formula; symmetry; method; net magnetization [Bohr magnetons per atom]; expt.
LaCoCuP2; I-4m2; r2SCAN; 0.00; -
LiScVO4; Imma; r²SCAN+U; 0.00; -
CeThIr2P2; P-3m1; r2SCAN; 0.00; -
filled skutterudite EuOs4Sb12; -; r²SCAN+rVV10; 0.34; saturation moment per atom 0.3529 μB (1.8 K, magnetisation)
La3Cu4As4O2; I4/mmm; r2SCAN; 0.00; -
Sc2Sn; Pnma; r2SCAN; 0.04; -
CeCo4B4; P4_2/nmc; r2SCAN; 0.00; -
Li4Fe3TeO12; P2; r²SCAN+U; 0.00; -
YTcO4Br; C2/m; r2SCAN; 0.00; -
Hf2MnFe; Fm-3m; r2SCAN; 0.93; -
Y6Mg23Co; Fm-3m; r2SCAN; 0.04; -
MnNbTe2; Cmce; r²SCAN+rVV10; 0.00; -
Cs5PaO6; C2/m; r²SCAN+rVV10; 0.17; -
LiBi2IrO6; P21/c; r2SCAN; 0.00; -
LiCu2MnCl6; C2/c; r²SCAN+U; 0.40; -
AmB4O7; Pmn2_1; r2SCAN; 0.58; -
Pu2C2I; C2/c; r2SCAN; 0.00; -
Rb2EuMgBi2; P-4m2; r²SCAN+rVV10; 0.00; -
Nb7Te12; C2/m; r²SCAN+rVV10; 0.00; -
E-Mg3Cr2Al18; -; r2SCAN; 0.13; -
Ba2MgV2Si4O14; P1; r²SCAN+U; 0.17; -
Ca5UN4; C2/m; r2SCAN; 0.00; -
Tl3CeF6; P2_1/c; r²SCAN+U; 0.10; -
Co2RuZnN; P4/mmm; r2SCAN; 0.00; -